Calculated properties

Q: What does DFT-PBE give for a two-dimensional crystal of NbWS₂Se₂?
A: The density of states within about 0.2 eV of the Fermi level is 0.516 states/eV per atom.

Q: What does DFT-PBEsol give for GaAlNAs (space group #160)?
A: The density of states within about 0.2 eV of the Fermi level is 0.142 states/eV per atom.

Task: estimate the DFT (r2SCAN) result for Nb₃Hf₂C₂N₃ (space group #44).
Answer: density of states within about 0.2 eV of the Fermi level 0.397 states/eV per atom

Q: What does DFT-PBEsol give for LiRh (space group P-6m2) (-2% biaxial strain in the (0001) plane) (remark: doubtful)?
A: The density of states within about 0.2 eV of the Fermi level is 0.693 states/eV per atom.

Q: What does DFT-PBE give for MgCu2 (space group Fd-3m)?
A: The density of states within about 0.2 eV of the Fermi level is 0.409 states/eV per atom.

Q: What does DFT (r2SCAN) give for Zr₅CN₄ (space group #12) ((100) plane strained biaxially by +1.6%)?
A: The density of states within about 0.2 eV of the Fermi level is 0.290 states/eV per atom, the energy relative to the unstrained cell is 9.598 meV/atom and the mean in-plane stress, positive in tension is 7.870 GPa.

Task: estimate the DFT-PBE result for TaAl (space group #221).
Answer: density of states within about 0.2 eV of the Fermi level 0.961 states/eV per atom and mean Fermi velocity 4.366 10⁵ m/s

Q: What does SCAN give for HfMoN₂ (space group #187)?
A: The density of states within about 0.2 eV of the Fermi level is 0.569 states/eV per atom.

Q: What does DFT-PBEsol give for GaBPAs (space group #156) ((0001) plane strained biaxially by -2.4%)?
A: The density of states within about 0.2 eV of the Fermi level is 0.174 states/eV per atom, the mean Fermi velocity is 4.351 10⁵ m/s, the energy relative to the unstrained cell is 12.85 meV/atom and the mean in-plane stress, positive in tension is -5.185 GPa.

Q: What does DFT-PBE give for HgSnSTe (space group #160)?
A: The density of states within about 0.2 eV of the Fermi level is 0.412 states/eV per atom and the mean Fermi velocity is 6.356 10⁵ m/s.

Task: estimate the DFT-PBE result for LaRe₂SiC (space group #63).
Answer: density of states within about 0.2 eV of the Fermi level 0.498 states/eV per atom

Task: estimate the MS2 result for CrB-type HfAl (space group #63) (external pressure of 20 GPa).
Answer: density of states within about 0.2 eV of the Fermi level 0.522 states/eV per atom and mean Fermi velocity 4.886 10⁵ m/s

Task: estimate the PBEsol+D3(BJ) result for AgIn₄AuSn₄ (space group #5) ((010) plane strained biaxially by +2.4%) (remark: doubtful).
Answer: density of states within about 0.2 eV of the Fermi level 0.535 states/eV per atom

Task: estimate the DFT-PBE result for Sn₃Ge₃Si₂ (space group #156) ((112̄0) plane strained biaxially by +0.5%).
Answer: density of states within about 0.2 eV of the Fermi level 0.065 states/eV per atom

Task: estimate the DFT-PBEsol result for rocksalt CoO (remark: not the ground state).
Answer: density of states within about 0.2 eV of the Fermi level 1.936 states/eV per atom, mean Fermi velocity 1.159 10⁵ m/s, spin polarisation near the Fermi level -77.35 % and largest spin moment on one atom 2.551 μB
Experimentally, it has an ordered moment of 3.8 μB (for Co, bulk).

Q: What does DFT (r2SCAN) give for Ag₅NiSn₂ (space group #25) (external pressure of 12 GPa)?
A: The density of states within about 0.2 eV of the Fermi level is 0.317 states/eV per atom.

Q: What does DFT-PBE give for rhombohedral LaFeO₃ (FM spin arrangement)?
A: The density of states within about 0.2 eV of the Fermi level is 0.557 states/eV per atom, the spin polarisation near the Fermi level is -55.47 % and the largest spin moment on one atom is 2.893 μB.
In the lab, LaFeO3 (Pnma) shows an ordered moment of 4.6 μB (for Fe).

Q: What does AM05 give for Cd₂SSe (space group #166)?
A: The density of states within about 0.2 eV of the Fermi level is 0.226 states/eV per atom and the mean Fermi velocity is 3.106 10⁵ m/s.

Q: What does DFT (LDA) give for TaHf₄C₂N₃ (space group #166)?
A: The density of states within about 0.2 eV of the Fermi level is 0.284 states/eV per atom.

Q: What does DFT-PBE give for KScNb₂O₆ (space group #123)?
A: The density of states within about 0.2 eV of the Fermi level is 0.537 states/eV per atom.

Q: What does DFT-PBEsol give for Ga₂PSb (space group #156) (fixed Ga₂AsSb cell)?
A: The density of states within about 0.2 eV of the Fermi level is 0.061 states/eV per atom.

Task: estimate the PBE+D3(BJ) result for beta-Sn-type InSb ((001) plane strained biaxially by -0.8%).
Answer: density of states within about 0.2 eV of the Fermi level 0.403 states/eV per atom, mean Fermi velocity 11.96 10⁵ m/s and mean in-plane stress, positive in tension -1.159 GPa

Q: What does RPBE+D3 give for C15b MgCu₄Sn (external pressure of 8 GPa) (remark: doubtful)?
A: The density of states within about 0.2 eV of the Fermi level is 0.141 states/eV per atom.

Q: What does rev-vdW-DF2 give for GeSb₂S₄ (space group #166)?
A: The density of states within about 0.2 eV of the Fermi level is 0.411 states/eV per atom and the energy relative to the R3m structure is 173.3 meV/atom.

Task: estimate the rev-vdW-DF2 result for NiO (space group Fm-3m) (-0.75% biaxial strain in the (001) plane) (remark: not the ground state).
Answer: density of states within about 0.2 eV of the Fermi level 0.921 states/eV per atom, mean Fermi velocity 3.586 10⁵ m/s, spin polarisation near the Fermi level -20.86 %, largest spin moment on one atom 0.872 μB, energy relative to the unstrained cell 0.081 meV/atom and mean in-plane stress, positive in tension -1.418 GPa
Experiment gives unstrained NiO (Fm-3m) an ordered moment of 2.2 μB (for Ni, 300 K, magnetic X-ray scattering).

Q: What does PBEsol+SOC give for MoC (space group #194) (fixed MoN cell)?
A: The density of states within about 0.2 eV of the Fermi level is 0.333 states/eV per atom.

Q: What does AM05 give for NbMoN₂ (space group #164)?
A: The density of states within about 0.2 eV of the Fermi level is 0.382 states/eV per atom.

Task: estimate the r²SCAN+rVV10 result for AuInSTe (space group #160).
Answer: density of states within about 0.2 eV of the Fermi level 0.048 states/eV per atom

Q: What does vdW-DF give for PdNi₃Si₄ (space group #6) ((100) plane strained biaxially by +2.25%)?
A: The density of states within about 0.2 eV of the Fermi level is 0.321 states/eV per atom.

Task: estimate the DFT (r2SCAN) result for Ru₂Ge₃ (space group #139).
Answer: density of states within about 0.2 eV of the Fermi level 0.397 states/eV per atom, spin polarisation near the Fermi level 30.74 % and largest spin moment on one atom 0.668 μB

Q: What does DFT-PBEsol give for Mg₄Ag₃Au (space group #229) ((001) in-plane biaxial strain of -2.25%, no out-of-plane cell relaxation)?
A: The density of states within about 0.2 eV of the Fermi level is 0.282 states/eV per atom and the mean in-plane stress, positive in tension is -4.274 GPa.

Q: What does DFT (r2SCAN) give for ZrCoH3 (space group Cmcm) (spins ferromagnetic)?
A: The density of states within about 0.2 eV of the Fermi level is 0.311 states/eV per atom, the spin polarisation near the Fermi level is -52.31 % and the largest spin moment on one atom is 1.093 μB.